Sc5Co4Ge [P4/mmm] | PET-OMat-S (machine-learned potential) | lowest optical phonon at the zone centre (negative if imaginary): 61.14 cm⁻¹
moissanite-6H (SiC), started as P63mc | GGA-PBEsol | lowest optical phonon at the zone centre (negative if imaginary): 139.4 cm⁻¹ | mean electronic relative permittivity: 7.182 | long-wavelength refractive index (mean over directions): 2.680 | birefringence (extraordinary less ordinary index): 0.048 [observed: electronic permittivity 6.7 (6H, 300 K), refractive index 2.67 (α, 6H), size of the birefringence 0.043 (6-layer polytype, at 589 nm, Thibault's sodium-light value)]
F1 Hg1 [I4/mmm], at 0.5 GPa | optPBE-vdW | lowest optical phonon at the zone centre (negative if imaginary): 41.59 cm⁻¹
Cd3 Cu1 Rh1 Y3 Zn1 [P6̄2c] | MACE-MPA-0 (machine-learned potential) | lowest optical phonon at the zone centre (negative if imaginary): 52.46 cm⁻¹